DFT results

orthorhombic ZnBeF4 [Pnma]
functional: r2SCAN+U, scaled to measurement
r²SCAN+U emission energy E_em of Mn²⁺: 2.01 eV

orthorhombic Nb6PbTe [Cmcm]
functional: r²SCAN
volume: 22.1 A^3/atom

cubic Y6ThSe8 [Fm-3m]
functional: r²SCAN
total magnetic moment per atom: 0.00 μ_B/atom

(11-20) rhombohedral BaBON surface [R-3c]
functional: DD-RSH-CAM, as a correction to r2SCAN
remark: the crystal distorts in a learned potential
depth of the valence band maximum below the vacuum level from DD-RSH-CAM: 2.91 eV
DD-RSH-CAM electron affinity: -2.28 eV

tetragonal Nb5Se4 [I4/m]
functional: r²SCAN
volume: 18.9 A^3/atom

trigonal BaAl2C2 [P-3m1]
functional: HSE
theoretical minimum direct band gap: 0.80 eV
theoretical band gap including spin-orbit coupling: 0.29 eV

rhombohedral Y2Zr2N3 [R-3m]
functional: r²SCAN
volume: 15.4 A^3/atom

Ba2AgPb2AsTe3 [P-6m2]
functional: r2SCAN+rVV10
formation enthalpy: -0.97 eV per atom

KNaB2Te2O10 [C2]
functional: r²SCAN
total magnetic moment per atom: 0.00 μ_B/atom

triclinic Li3CuMgBeAl4Se2S8 [P1]
functional: r²SCAN
E-modulus: 70 GPa

triclinic Zn3In3Al4SnSbN12 [P1]
functional: r²SCAN
theoretical minimum direct band gap: 1.26 eV

(01-12) rhombohedral AlW(PO4)3 surface [R-3]
functional: r²SCAN
ionisation energy: 8.10 eV

(001) orthorhombic NaCoAl4 surface [Pmma], spin-unpolarized
functional: r²SCAN
work function φ: 2.83 eV

orthorhombic TaNiAl [Cmcm]
functional: r²SCAN
remark: the magnetic order is undecided
total magnetic moment per atom: 0.00 μ_B/atom

half-Heusler ZrNiSn
functional: r2SCAN+rVV10
volume: 18.9 A^3/atom
measured: volume 18.91 Å³/atom (diffraction)

Cu8Si [I4/mmm]
functional: r²SCAN
theoretical density: 8.60 g/cc
ΔE vs. competing phases: 16 meV per atom
energy of cohesion: 4.01 eV per atom
N(E_F): 0.28 per eV per atom

orthorhombic Be9Zn3As4Te6 [C222], start: r²SCAN
functional: GW (G0W0@r2SCAN)
theoretical band gap: 1.71 eV

(001) orthorhombic BiInO3 surface [Pna21]
functional: r²SCAN
remark: may be polar
E_surf: 0.90 J/m^2

Ti2Re [P-3m1], (10-10) surface
functional: r²SCAN
E_surf: 2.62 J/m^2

monoclinic ordered Hg0.25Zn0.75O [P21]
functional: r2SCAN+rVV10
volume: 12.8 A^3/atom

monoclinic Pb2BiTe4 [C2/m]
functional: r2SCAN+rVV10
volume: 34.8 A^3/atom

Ge5SeS4 [C2/m]
functional: r²SCAN
shear modulus: 47 GPa
E-modulus: 109 GPa

cubic Ca3CdO4 [Pm-3m]
functional: HSE
formation enthalpy: -2.52 eV per atom

triclinic LiCa7Fe8Te8O48 [P1]
functional: r2SCAN+U
volume: 12.6 A^3/atom

alpha-cristobalite SiO2 [P41212]
functional: HSE
theoretical minimum direct band gap: 7.52 eV
measured: SiO2 (P42/mnm): optical gap 8.75 eV (single crystal, 290 K, optical absorption threshold)

tetragonal Sr2ThIr8PbGe2Si6 [P4/mmm]
functional: r²SCAN
formation enthalpy: -0.78 eV per atom

monoclinic BeInAlSiN4 [Pc]
functional: r²SCAN
volume: 10.4 A^3/atom

hexagonal AcGe2 [P6/mmm]
functional: r2SCAN+rVV10
shear modulus: 15 GPa
E-modulus: 42 GPa

Gd2Si2O7 [Pnma]
functional: r²SCAN
bulk elastic modulus: 116 GPa

monoclinic Rb3Cu3W2S7 [P21]
functional: r²SCAN
theoretical density: 4.13 g/cc
ΔE vs. competing phases: 58 meV per atom
energy of cohesion: 4.23 eV per atom

trigonal BaCa2O3 [P-3m1]
functional: r2SCAN, without spin-orbit coupling, over all directions
electron effective mass m*: 0.61 m0

trigonal Ni2ScTe4 [P-3m1]
functional: r2SCAN+rVV10
theoretical density: 7.26 g/cc
ΔE vs. competing phases: 138 meV per atom
energy of cohesion: 3.93 eV per atom
N(E_F): 0.47 per eV per atom